{"compound": "delafossite silver aluminate", "space_group": "R-3m", "system": "(0001)-plane biaxial strain: -0.8%", "method": "r2SCAN0", "calculated smallest direct gap [eV]": 5.228}
{"compound": "Ba3SrNb2O9", "space_group": "P-3m1", "system": "+3% uniaxial deformation along [11-20], cell otherwise fixed", "method": "DD-RSH-CAM", "calculated smallest direct gap [eV]": 5.691}
{"compound": "Cd2ZnS3", "space_group": "P3m1", "method": "B1WC", "calculated smallest direct gap [eV]": 2.179}
{"compound": "ScOBr (scandium oxybromide)", "space_group": "P4/nmm", "method": "HSE06", "calculated smallest direct gap [eV]": 5.123}
{"compound": "AlB2N3", "space_group": "I-4m2", "system": "(110) in-plane biaxial strain of +2.25%, no out-of-plane cell relaxation", "method": "HSE06", "calculated smallest direct gap [eV]": 5.009}
{"compound": "Sb4Se4BrCl3", "space_group": "P3m1", "system": "-3.6% uniaxial strain along [1-100], other dimensions held", "method": "GW (G₀W₀@r2SCAN)", "calculated smallest direct gap [eV]": 1.545}
{"compound": "Ti2Sn2Te3SSe4", "space_group": "P1", "system": "strained +1.2% in shear between [010] and [001]", "method": "PBEsol0", "calculated smallest direct gap [eV]": 1.758}
{"compound": "PbO2", "space_group": "Pnnm", "method": "HISS", "calculated smallest direct gap [eV]": 1.610}
{"compound": "Mg3CdTe4", "space_group": "P-43m", "experimental value": "Mg3CdTe4 (alloy, F-43m): band gap = 2.8 eV (film)", "method": "HSE06", "calculated smallest direct gap [eV]": 2.702}
{"compound": "Mg3Hg2SSe4", "space_group": "R3m", "method": "HISS", "calculated smallest direct gap [eV]": 1.367, "hole mass (harmonic mean over directions) [m_e]": 0.306}
{"compound": "3R-molybdenum ditelluride", "space_group": "R3m", "system": "(0001)-plane biaxial strain: -1.5%", "experimental value": "MoTe2 (P63/mmc): smallest direct gap = 1.06 eV (roughly, as the A exciton's energy, at an unstated temperature, by spectroscopic ellipsometry, on exfoliated multilayer flakes)", "method": "HSE06", "calculated smallest direct gap [eV]": 1.643}
{"compound": "Al2NP", "space_group": "P3m1", "method": "r²SCAN", "calculated smallest direct gap [eV]": 0.209}
{"compound": "B3 aluminum arsenide", "experimental value": "smallest direct gap = 2.9 eV (300 K)", "method": "DD-RSH-CAM", "calculated smallest direct gap [eV]": 2.844}
{"compound": "BaPdTe", "space_group": "I41md", "method": "HSE06", "calculated smallest direct gap [eV]": 1.023}
{"compound": "NaLiAu2F8", "space_group": "C2/m", "method": "PBE0", "calculated smallest direct gap [eV]": 5.335}
{"compound": "In3AlN3As", "space_group": "Cm", "system": "with the lattice vectors of In3AlN3P", "method": "r²SCAN", "calculated smallest direct gap [eV]": 0.376}
{"compound": "Cd8S6TeSe", "space_group": "Pm", "system": "on the lattice of Hg8S6TeSe", "method": "HSE06", "calculated smallest direct gap [eV]": 1.826}
{"compound": "AlPSnS", "space_group": "P3m1", "method": "HSE06+D3", "calculated smallest direct gap [eV]": 1.822}
{"compound": "TiSiC2", "space_group": "R3m", "system": "(0001)-plane biaxial strain: -1%", "method": "HISS", "calculated smallest direct gap [eV]": 2.251, "energy relative to the unstrained cell [meV/atom]": 3.395, "mean in-plane stress, positive in tension [GPa]": -4.827}
{"compound": "AlPS2Se2", "space_group": "C2", "method": "HSE06", "calculated smallest direct gap [eV]": 2.783}
{"compound": "Fr2AgAsCl6", "space_group": "Fm-3m", "system": "(001)-plane biaxial strain: -2.4%", "method": "HSE06", "calculated smallest direct gap [eV]": 3.172}
{"compound": "CdZnGeO4", "space_group": "Imma", "system": "with the lattice vectors of CdZnSnO4", "method": "revM11", "calculated smallest direct gap [eV]": 7.353}
{"compound": "Ga3AlP2As2", "space_group": "P3m1", "method": "N12-SX", "calculated smallest direct gap [eV]": 1.935}
{"compound": "In2AlP2As", "space_group": "I-4m2", "system": "(001)-plane biaxial strain: -0.8%", "method": "HSE06", "calculated smallest direct gap [eV]": 1.744}
{"compound": "Na2AgF3", "space_group": "Immm", "method": "DD-r2SCANH", "calculated smallest direct gap [eV]": 7.034}
{"compound": "CsLaSeTe", "space_group": "R3m", "method": "HSE06", "calculated smallest direct gap [eV]": 2.892, "hole mass (harmonic mean over directions) [m_e]": 0.545}
{"compound": "CaAl2Te4", "space_group": "P4/nbm", "system": "(001)-plane biaxial strain: +1%", "method": "HSE06", "calculated smallest direct gap [eV]": 2.009}
{"compound": "FrLi3S2", "space_group": "P-3m1", "system": "+2% biaxial strain in the (10-10) plane", "method": "HSE06", "calculated smallest direct gap [eV]": 3.654}
{"compound": "BiGaO3", "space_group": "Cm", "system": "+1% biaxial strain in the (001) plane", "method": "HSE06", "calculated smallest direct gap [eV]": 4.326, "energy relative to the unstrained cell [meV/atom]": 1.359, "mean in-plane stress, positive in tension [GPa]": 1.877}
{"compound": "LaYO3 (lanthanum yttrium oxide)", "space_group": "P21/m", "method": "r2SCAN+D3(BJ)", "calculated smallest direct gap [eV]": 3.215}
{"compound": "HgZnTe2", "space_group": "I-42d", "method": "GGA-PBEsol", "remark": "doubtful: the gap is so narrow that the bands may be crossed or inverted", "calculated smallest direct gap [eV]": 0.143}
{"compound": "B3As2Sb", "space_group": "I-4m2", "system": "under 2.5 GPa pressure", "method": "PBE0", "calculated smallest direct gap [eV]": 2.284}